When manganous sulfide (P63/mmc, No. 194) is calculated with DFT-PBE (remark: not the ground state), the density of states at the Fermi level is 0.626 states/eV per atom, the mean Fermi velocity is 3.586 10⁵ m/s, the spin polarisation near the Fermi level is 28.59 % and the largest spin moment on one atom is 3.870 μB. As measured, MnS (α, Fm-3m) has an ordered moment of 5 μB (for Mn, low temperature, neutron diffraction). When YGa2N3 (P-3m1) is calculated with PET-MAD-S 1.6 (machine-learned potential), the lowest optical phonon at the zone centre (negative if imaginary) is -114.3 cm⁻¹. When Hf4S7Se (Pm, No. 6) is calculated with PET-OMAD-S+D3(BJ) (machine-learned potential), the shear modulus (Hill average) is 27.82 GPa, the Young's modulus (Hill average) is 69.30 GPa and the Poisson's ratio (Hill average) is 0.245. When BLiTe2 (R3m, No. 160) is calculated with DFT-PBEsol (remark: without LO-TO splitting), the top optical phonon is 597 cm⁻¹. When zirconium orthogermanate (Cmmm, No. 65) is calculated with PET-OMat-S (machine-learned potential), the shear modulus (Hill average) is 97.32 GPa, the Young's modulus (Hill average) is 250.6 GPa, the Poisson's ratio (Hill average) is 0.287, the longitudinal speed of sound in a polycrystal is 7.699 km/s, the transverse speed of sound in a polycrystal is 4.206 km/s and the elastic Debye temperature is 619.4 K. When Ge4Si3Ta (P-43m, No. 215) is calculated with SevenNet-0 (machine-learned potential), the shear modulus (Hill average) is 13.39 GPa, the Young's modulus (Hill average) is 38.27 GPa, the elastic constant C11 is 109.0 GPa, the elastic constant C12 is 80.98 GPa and the elastic constant C44 is 12.99 GPa. When Pb3SeTe2 (P-3m1, No. 164) is calculated with DFT (LDA), the volume is 30.8 Å³ per atom. When AsGaIn2P2 (Imm2, No. 44) is calculated with DFT (LDA), the volume is 23.8 Å³ per atom. We ran GW (G0W0 from PBE) on GaIn2N4Sc (Cm, No. 8) and found that its calculated smallest direct gap is 1.699 eV. When aluminium nitride is calculated with DFT-PBEsol, the shear modulus (Hill average) is 119.3 GPa, the Young's modulus (Hill average) is 298.9 GPa, the elastic constant C11 is 379.8 GPa, the elastic constant C12 is 137.2 GPa and the elastic constant C13 is 107.3 GPa. Measurements on it find a shear modulus of 130 GPa (polycrystal, ultrasonic), a Young's modulus of 310 GPa (hexagonal), a C11 of 411 GPa (wurtzite, single crystal, Brillouin scattering), a C12 of 140 GPa (hexagonal, single crystal, extracted by fitting measured SAW data, surface acoustic wave velocities) and a C13 of 98.9 GPa (single crystal, ultrasonic pulse-echo). We ran MACE-MPA-0 (machine-learned potential) on BaAuInAs2 (P3m1) (+3% uniaxial strain along [0001], other dimensions held) and found that its energy relative to the unstrained cell is 3.852 meV/atom and its uniaxial stress, positive in tension is 1.413 GPa. We ran PET-MAD-S 1.6 (machine-learned potential) on orthorhombic PtSi (Pnma) and found that its energy of formation is -0.70 eV per atom. In experiments on PtSi (Pnma), the formation enthalpy is -120 kJ/mol (298.15 K). When Cu6GeZn (P-6m2, No. 187) ((0001) plane strained biaxially by -1.6%) is calculated with DFT-PBEsol, the lattice constant a is 5.075 Å, the lattice constant c is 4.238 Å, the density is 9.122 g/cm³, the mean distance to the nearest neighbour is 2.525 Å, the shortest distance from Ge to its first shell of neighbours is 2.538 Å and the longest distance from Ge to its first shell of neighbours is 2.585 Å. When CrMg2O8Se (Amm2, No. 38) (lattice parameters set to Mg2CrWO8 values) is calculated with DFT-PBE (remark: doubtful), the mean electron mass is 3.18 electron masses. When lithium manganese arsenate (I-4, No. 82) is calculated with DFT-PBE, the mean electron mass is 0.45 electron masses. When Cu2GaInO4 (P-3m1, No. 164) is calculated with LDA+U, the mean electron mass is 0.38 electron masses.